DFT results

ScInAlN3 (Imm2) / r2SCAN / calculated band gap 2.33 eV
6H-CdI2 (P-3m1), (0001) plane strained biaxially by -3% / PBE+D3(BJ) / calculated band gap 1.97 eV [measured: unstrained CdI2 (phase not stated): band gap 3.1 eV (bulk)]
Ba2RuNbO6 (P4/mmm), (001) plane strained biaxially by +3% / LDA (VWN) / calculated band gap 0.00 eV
MgCd5S3Se3 (P3m1), (0001) plane strained biaxially by -1% / PBE+D4 / calculated band gap 0.79 eV
beta-InSe (P63/mmc), at 1.5 GPa / LDA / calculated band gap 0.27 eV [measured: InSe (P63/mmc): band gap 1.34 eV (as the energy of the lowest free exciton, at 17 K, by optical absorption, on a single crystal)]
Hf5VCN5 (P3m1), at 8 GPa / PBEsol / calculated band gap 0.00 eV
PbGe3O8 (Immm) / PBE / calculated band gap 0.21 eV
HfSn3S8 (I-42m) / HSE06 / calculated band gap 0.40 eV
Hf4S4SeTe3 (R3m) / PBE / calculated band gap 0.00 eV
BiSbO4 (Cmmm), under 4 GPa / GW (G0W0@PBE) / calculated band gap 1.72 eV
Li6F5Br (P2/m), under 6 GPa / HSE06@PBE / calculated band gap 4.88 eV
ZrI4 (P2/c), uniaxial strain ε = +1.2% along [100] / HSE06 / calculated band gap 2.56 eV
α-Si3N4 / PBE0@PBE / calculated band gap 6.83 eV [measured: optical gap 5.6 eV (powder, diffuse reflectance edge)]
SrBaHfTiO6 (P4/mmm) / PBEsol / calculated band gap 1.80 eV
ordered Cd0.5Zn0.5Te (P3m1) / HSE06 / calculated band gap 1.54 eV
YAlO3 (R32) / HSE06@PBE / calculated band gap 5.91 eV
Pb2HfNbO6 (P4/mmm), (110) plane strained biaxially by +2.4% / PBEsol / calculated band gap 0.00 eV
Rh2NiCu (Cm), uniaxial strain ε = -0.75% along [100] / LDA / calculated band gap 0.00 eV
CdZnS2 (Cm) / PBEsol / calculated band gap 1.38 eV
trigonal Te (P3221), +3.6% uniaxial strain along [0001] / r2SCAN / calculated band gap 0.16 eV [measured: unstrained Te (P3221): band gap 0.33 eV]
GeSi2N4 (R3m) / LDA / calculated band gap 2.51 eV
O3-NaRhO2, under biaxial strain of +3% in the (0001) plane, other dimensions fixed / PBE / calculated band gap 1.01 eV [measured: unstrained NaRhO2 (R-3m): band gap 1.8 eV (298 K, UV-vis diffuse reflectance)]
rutile VO2 (P42/mnm) / PBEsol / calculated band gap 0.00 eV [measured: VO2 (P21/c): band gap 0.6 eV]
Sr2InVO6 (Fm-3m), [110]–[001] shear strain: +0.75% / PBEsol / calculated band gap 1.65 eV
cubic CdF2, under 4 GPa / PBE+D3 / calculated band gap 3.07 eV [measured: CdF2 (Fm-3m) at ambient pressure: band gap 8.0 eV (approximate value)]
tetragonal PbTiO3, uniaxial strain ε = -1.6% along [110] / GW (G0W0@LDA) / calculated band gap 3.26 eV
In2GaP3 (I-4m2), (110) plane strained biaxially by -3% / TASK / calculated band gap 1.89 eV
ordered Mg0.5Zn0.5O (R-3m) / r2SCAN / calculated band gap 3.38 eV [measured: Mg0.5Zn0.5O (alloy, P63mc): band gap 4.5 eV (film)]
cubic Li3Bi / HSE06+D3(BJ) / calculated band gap 0.81 eV [measured: band gap 0.7 eV (thermal gap)]
ordered InTe0.25S0.75, two-dimensional crystal, ε_biax = +1% in plane / GLLB-SC / calculated band gap 2.81 eV
Rb2Zn3GeAs4 (C222), (001) plane strained biaxially by -2% / PBEsol / calculated band gap 0.00 eV
Li2TaNbO6 (R3) / LDA / calculated band gap 3.49 eV